Formula, Space group, Method, Formation energy per atom [eV per atom], lab value
O4SbU3, P4/mmm, DFT (r2SCAN), -2.97, -
CaLiN, Pnma, r2SCAN+rVV10, -0.77, -
MgNa3O5P, Pna2_1, DFT (r2SCAN), -2.42, -
C15 Ir2Np, -, DFT (r2SCAN), -0.72, -
half-Heusler TiNiGe, F-43m, DFT (r2SCAN), -0.75, -
AlCrF5, C2/c, DFT (PBE), -2.95, -
NaMgF3 (sodium magnesium fluoride), Im-3, DFT (r2SCAN), -3.50, NaMgF3 (Pnma): formation enthalpy -1716 kJ/mol (298 K)
La(OH)3·5H2O, Cm, r2SCAN+rVV10, -1.38, -
CsSnIO6, P312, r2SCAN+rVV10, -1.21, -
tetragonal SrSnO3, I4/mcm, DFT (r2SCAN), -2.48, -
Co3O12RhSr4, P1, r2SCAN+U, -1.94, -
Br6CrCu4Te, I-4m2, r2SCAN+U, -0.44, -